First-principles data

When Co4Au5In [P4/mmm] is calculated with HSE (remark: doubtful: it relaxed to a cell whose proportions differ from the given one's by over 8%), the heat of formation is -0.1 eV per atom.
When FeCuBi2O6 [R3] is calculated with r²SCAN (remark: not the ground state; doubtful), the largest local spin magnetic moment μ_spin is 3.321 μ_B.
When BaTi2GaO6 [Cm] is calculated with MS-PBEl (remark: doubtful: it includes the strain energy of another functional's geometry), the heat of formation is -2.5 eV per atom.
When Ta3Ga4 [Immm] is calculated with r2SCAN+rVV10, the density of states N(E) averaged over approximately EF ± 0.2 eV is 0.451 states/eV per atom.
When ZrRuCo4 [F-43m] (-1% biaxial strain in the (001) plane) is calculated with BEEF-vdW, the total magnetic moment per atom is 1.1 μ_B/atom.
When beta-beryllium nitride (-1.5% (0001) biaxial strain) is calculated with HSE, the CBM effective mass is 0.34 m_0.
Experiment gives YTaN2O (alloy, Pnma) a band gap of 2.1 eV (diffuse reflectance). When YTaN2O [Ima2] is calculated with HSEsol, the calculated band gap Eg is 1.8 eV.
We ran r²SCAN on AgSbS [Pnma] and found that its aggregate shear-wave velocity VS is 1.508 km/s and its Debye temperature derived from elastic moduli is 168.8 K.
We ran AK13 on K2BaIrO4 [I-4m2] (-2% (001) biaxial strain) and found that its largest local spin magnetic moment μ_spin is 1.742 μ_B.
When UN2O4Br4 [P-1] is calculated with PET-OMat-S+D3(BJ) (machine-learned potential), the volume per atom is 23 Å³/atom.
When UCoGa5 [P4/mmm] ([001] axis strained uniaxially by +3%) is calculated with r²SCAN, the density of states N(E) averaged over approximately EF ± 0.2 eV is 0.533 states/eV per atom, the energy relative to the unstrained structure is 8.000 meV per atom and the stress along the uniaxial loading direction (positive for tension) is 5.044 GPa.
We ran rVV10 on Ge2H12Ga2N2 [P2_1/c] and found that its CBM effective mass is 0.73 m_0.